* NaFeN (P63mc, no. 186), (10-10)-plane biaxial strain: +1%: GW (G₀W₀@LDA) calculated smallest direct gap 0.687 eV
* GeSe2 (I-42d), +4.5% uniaxial strain along [001], other dimensions held: r2SCAN+D3(BJ) calculated smallest direct gap 1.978 eV; vs experiment: unstrained GeSe2 (P21/c): band gap 2.5 eV (crystalline)
* barium metatitanate (Pm-3m, no. 221), in the SrTiO3 lattice: DFT-HSE06 calculated smallest direct gap 3.221 eV; vs experiment: unstrained BaTiO3 (Pm-3m): band gap 3.41 eV (thermal gap from high-temperature equilibrium conductivity (above 600 C), conductivity minimum vs PO2)
* dithallium oxide, free-standing 2D crystal: GLLB-SC calculated smallest direct gap 2.170 eV
* ordered W0.5Mo0.5S2 (P-6m2, no. 187), (0001)-plane biaxial strain: +1.2%: PBE+D3(BJ) calculated smallest direct gap 1.411 eV; vs experiment: unstrained W0.5Mo0.5S2 (alloy, P63/mmc): smallest direct gap 1.92 eV (80 K, reflectance)
* GaAl2As3 (I-4m2, no. 119), (001)-plane biaxial strain: +1%: DFT (LDA) calculated smallest direct gap 0.760 eV
* 2H-WSe2 (P63/mmc), +1.5% biaxial strain in the (0001) plane: PBE+D3(BJ) calculated smallest direct gap 1.381 eV; vs experiment: WSe2 (P63/mmc): smallest direct gap 1.69 eV (as the energy of the A exciton, extrapolated to 0 K, by reflectance contrast spectroscopy, on a flake 20 nm thick)
* Sr2TiSnO6 (I4/m, no. 87), (100)-plane biaxial strain: -4.5%: WC calculated smallest direct gap 3.455 eV